DFT results

r²SCAN gives La3CuIn3Ge2 [P-62m, No. 189] a reflectance at a wavelength of 450 nm of 55 %, a reflectance at a wavelength of 550 nm of 58 %, a reflectance at a wavelength of 633 nm of 56 % and a reflectance at a wavelength of 650 nm of 56 %.

r²SCAN gives Ag6AuSb [P-1, No. 2] an average volume per atom of 18.9 Å3/atom.

r²SCAN gives SrIrGe2Si [I4mm, No. 107] a shortest Ir–Si bond length of 2.31 Å, a shortest Ir–Ge bond length of 2.48 Å and a shortest Sr–Si bond length of 3.27 Å.

r²SCAN predicts that Sr2Sn3 [P4/mbm, No. 127] has a real part ε_1 of the complex permittivity for 633 nm light of -5.5 and an imaginary part of the dielectric function at 633 nm of 18.

r2SCAN+rVV10 predicts that Ba4NpSe6 [R-3c] has a ΔE_f of -2.21 eV per atom.

r²SCAN gives Na3B3O5(OH)2 [Pnma] an average volume per atom of 10.0 Å3/atom. As measured, Na3B3O5(OH)2 (Pnma) has a volume of 10.16 Å³/atom (diffraction).

r2SCAN+rVV10 shifted to the HSE06 gap gives HgCdSe2 [Cm] a calculated optical absorption onset relative to E_g of 0.04 eV, an energy at which direct absorption first reaches 10 per micrometre of 2.23 eV, a linear absorption coefficient (direct transitions, 589 nm) of 9.3 per μm and a photovoltaic efficiency limit of a 0.5 μm film from direct optical transitions of 21.3 %.

r2SCAN shifted to the HSE06 gap gives Lu2MoO6 [I-42m, No. 121] a long-wavelength refractive index of 2.05, a high-frequency dielectric constant of 4.19, a refractive index at 589 nm of 2.09, a zero-frequency electronic birefringence Δn(0) of 0.036, a birefringence value (Δn) at λ = 589 nm of 0.040 and a V_d of 32.